Q: What does DFT (PBEsol) give for Mn14RuCo [P4/mmm]?
A: The density of states within about 0.4 eV of the Fermi energy is 1.451 states/eV per atom.

Task: estimate the r2SCAN+rVV10 result for Pt2CoAl2 [I4/mmm].
Answer: density of states within about 0.2 eV of the Fermi energy 0.418 states/eV per atom, spin polarization near EF -36.94 % and largest single-site spin moment (m_max) 1.955 μ_B

Q: What does r2SCAN+D3(BJ) give for C17H15NO4 [P1]?
A: The a-axis length is 6.140 angstrom, the unit-cell edge length b is 7.549 angstrom, the lattice constant c is 7.909 angstrom, the theoretical density is 1.442 g/cm³ and the average nearest-neighbor distance is 1.122 angstrom.
In experiments on C17H15NO4 (P1), a = 6.472, b = 7.728, c = 7.996 Å (single crystal, 293.15 K, single-crystal X-ray diffraction, on the paper's own axes).

Q: What does r2SCAN meta-GGA give for MgCoC4N4Se4 [I-4]?
A: The effective mass of electrons is 1.89 m_e.

Q: What does DFT (PBEsol) give for TaMoW4 [C2/m]?
A: The formation energy from the elements is -0.07 eV atom⁻¹.

Q: What does mTASK give for ScSb3Se4Te2 [Cm] (-2% uniaxial strain along [010])?
A: The directionally averaged hole effective mass (harmonic mean) is 0.629 m_e.

Task: estimate the r2SCAN meta-GGA result for In2Al2NAs3 [Amm2].
Answer: largest As–ligand distance in the first coordination shell 2.670 angstrom

Q: What does DFT-LDA give for MnFePtNi [Pmmm]?
A: The density of states within about 0.4 eV of the Fermi energy is 0.982 states/eV per atom and the largest single-site spin moment (m_max) is 2.910 μ_B.

Q: What does r2SCAN+D3(BJ) give for W2HfS2Se2Te2 [P3m1]?
A: The theoretical density is 8.494 g/cm³, the average nearest-neighbor distance is 2.623 angstrom, the a-axis length is 3.309 angstrom, the lattice constant c is 21.09 angstrom and the average nearest-neighbor distance at the 6-coordinate Hf site is 2.899 angstrom.

Q: What does DFT (PBEsol) give for ordered Hf0.25Zr0.5Ti0.25S2 [C222]?
A: The a-axis length is 7.030 angstrom, the unit-cell edge length b is 10.62 angstrom, the lattice constant c is 7.035 angstrom, the theoretical density is 4.206 g/cm³ and the average nearest-neighbor distance is 2.452 angstrom.

Task: estimate the DD-PBE0 result for InAl11O17 [P63/mmc] (+1% biaxial strain in the (10-10) plane).
Answer: calculated lowest direct bandgap 6.074 eV

Task: estimate the r2SCANh result for CrRuP [Pnma] (at 7.5 GPa).
Answer: net magnetic moment μ 0.00 μB/atom